Simulation summary

- ScAlB2N4 (P3m1), on the lattice of GaAlB2N4: HSEsol computed VBM–CBM gap 3.03 eV
- antifluorite potassium telluride, +3.6% shear strain between [001] and [110]: HSE06@PBE computed VBM–CBM gap 2.77 eV
- cubic perovskite cesium calcium fluoride, +2.25% shear strain between [110] and [001]: GW (G₀W₀@PBE) computed VBM–CBM gap 10.49 eV
- InGaPAs (#156), +2.25% uniaxial strain along [0001], other dimensions held: SCAN computed VBM–CBM gap 0.45 eV
- SnO2 (stannic oxide) (#15): GLLB-SC computed VBM–CBM gap 3.40 eV [experiment: SnO2 (rutile, P42/mnm): band gap 3.7 eV (0 K)]
- PbSnSSe (#160): HSE03 (remark: doubtful: the step to a band edge, which was taken from another method's bands, may not hold here) computed VBM–CBM gap 0.00 eV
- matlockite-type BaFI: HSE06@PBE computed VBM–CBM gap 4.81 eV
- 21R-SiC (R3m), +0.75% uniaxial strain along [1-100]: GFN1-xTB (tight binding) computed VBM–CBM gap 2.15 eV [experiment: unstrained SiC (21R, R3m): band gap 2.86 eV (exciton energy gap, at 4.2 or 6 K)]
- CrBr3 (R-3): HSE computed VBM–CBM gap 2.84 eV [experiment: optical gap 1.68 eV (4.2 K, optical absorption)]
- RuCo2NiSi8 (C2/m), at 3 GPa: GGA-PBEsol computed VBM–CBM gap 0.00 eV
- PbSiO4 (#65), on the lattice of HfSiO4: HSE computed VBM–CBM gap 2.08 eV
- In3Ga2AsN6 (#156): LAK computed VBM–CBM gap 0.00 eV
- MoVS2Se2 (#156): optB88-vdW computed VBM–CBM gap 0.00 eV
- In2AlSb3 (#119), +1% biaxial strain in the (001) plane: HSE06@PBE computed VBM–CBM gap 0.68 eV
- orthorhombic BTO, at 5 GPa: GW (G₀W₀@PBE) computed VBM–CBM gap 3.38 eV [experiment: BaTiO3 (perovskite): band gap 3.2 eV (approximate, undoped)]
- Ca3La3Sn2 (#47): SCAN computed VBM–CBM gap 0.00 eV
- W2Se3Te, free-standing 2D crystal, +3.2% biaxial strain in its plane: HSE computed VBM–CBM gap 1.56 eV
- B3 aluminum arsenide: HSE computed VBM–CBM gap 2.12 eV [experiment: band gap 2.1 eV (zinc blende, photoresponse of surface barrier contact)]
- Sn2Ge3Te5 (#12): PBE+rVV10L computed VBM–CBM gap 0.16 eV
- TlTaS3 (Pnma), +1.5% uniaxial strain along [100]: PBE0@PBE computed VBM–CBM gap 1.95 eV [experiment: unstrained TlTaS3 (Pnma): optical gap 0.78 eV (at an unstated temperature)]
- Ta2O5 (Pmmn), +2.25% biaxial strain in the (001) plane, other dimensions held: r²SCAN computed VBM–CBM gap 2.57 eV [experiment: unstrained Ta2O5 (Amm2): band gap 4.0 eV (powder, diffuse reflectance)]
- TaNbO4 (#65), at 4 GPa: GGA-PBEsol computed VBM–CBM gap 0.00 eV
- Ga2SeS (Pmn21): WC computed VBM–CBM gap 1.25 eV
- YScNb2O8 (#1): GLLB-SC computed VBM–CBM gap 5.10 eV
- Nb4SiTe4, sheet: PBE0@PBE (remark: doubtful: the step to a band edge, which was taken from another method's bands, may not hold here) computed VBM–CBM gap 0.93 eV
- RbPbI2Br (#47), started as P21/m: B3LYP computed VBM–CBM gap 3.27 eV
- HfSiO4 (hafnium orthosilicate) (#216): HSE06+D3(BJ) computed VBM–CBM gap 6.32 eV [experiment: HfSiO4 (amorphous): band gap 6.0 eV]
- WS2 (tungsten disulphide), free-standing 2D crystal, +1.2% biaxial strain in its plane: HSE computed VBM–CBM gap 2.28 eV
- Ba3SnNb2O9 (#164), +1.5% shear strain between [11-20] and [1-100]: GGA-PBEsol computed VBM–CBM gap 1.05 eV
- Bi3Sb3SeS2Te6, free-standing 2D crystal, -1.6% biaxial strain in its plane: HSE06@PBE computed VBM–CBM gap 1.31 eV
- cristobalite-type boron phosphate (#82), +0.8% biaxial strain in the (001) plane: mBJ computed VBM–CBM gap 10.20 eV
- In2Al3P5 (#160): HSE03 computed VBM–CBM gap 1.86 eV